compound, symmetry, functional, remark, highest-frequency Γ mode without LO–TO splitting [1/cm], measured
Ba2FeAuN, P4/mmm, DFT (r2SCAN), without LO-TO splitting, 543, -
S, P3_221, PET-OMat-S+D3(BJ) (machine-learned potential), doubtful: it relaxed to a cell whose proportions differ from the given one's by over 8%; without LO-TO splitting, 493, "S (orthorhombic S8, Fddd): highest zone-centre phonon = 470 cm⁻¹ (powder, Raman)"
ScGa5N6, P3m1, PET-MAD-S 1.6 (machine-learned potential), without LO-TO splitting, 738, -
ZnPbAsSb, Cc, DFT (r2SCAN), without LO-TO splitting, 230, -